Simulation summary

According to PBEsol, Rh3Pt5 (I-4m2) has a calculated energy gap of 0.00 eV.
According to SG4, Mg4CuPdGe2 (P-6m2) has a calculated energy gap of 0.00 eV.
According to DSH, Sn2CdO2I2 (C2/m) (in the Pb2CdO2I2 lattice) has a calculated energy gap of 2.69 eV.
At the evGW0@r²SCAN level, MgTiCl6 (R-3) shows a calculated energy gap of 4.50 eV.
At the HSE06 level, BeRuSi (I4mm) shows a calculated energy gap of 0.55 eV.
At the LDA level, CdScPdNi (F-43m) shows a calculated energy gap of 0.00 eV.
At the PBEsol level, La2YAlO6 (I4/m) shows a calculated energy gap of 3.36 eV.
When Hg2GeSe4 (I-4) is measured, the band gap is 1.17 eV (powder, UV-vis diffuse reflectance). According to HSE06, Hg2GeSe4 (I-42m) has a calculated energy gap of 1.42 eV.